Simulation summary

BaH4O2Br2 (C2/c, No. 15) by HSE → cell length a 10.57 Å, length of lattice vector b 7.199 Å, c lattice constant 8.433 Å, density 3.767 g/cm³, mean nearest-neighbour distance 1.495 Å, conventional unit-cell parameter β 113.7 degrees [experiment: a = 10.429, b = 7.195, c = 8.375 Å (297 K, neutron diffraction study, on the paper's own axes), density = 3.69 g/cm³ (293 K)]
CsK2At3 (P-3m1, No. 164) by HSE → cell length a 5.324 Å, c lattice constant 13.12 Å, density 4.335 g/cm³, mean nearest-neighbour distance 3.734 Å, shortest interatomic contact 3.692 Å
NiAs-type NiPo by r²SCAN → cell length a 4.173 Å, c lattice constant 5.353 Å, density 11.01 g/cm³, mean nearest-neighbour distance 2.716 Å, shortest interatomic contact 2.677 Å [experiment: a = 3.95, c = 5.68 Å (NiAs type, 298 K)]
HfSn3S4Se4 (P1, No. 1) by r2SCAN+D3(BJ) → cell length a 6.482 Å, length of lattice vector b 7.172 Å, c lattice constant 7.173 Å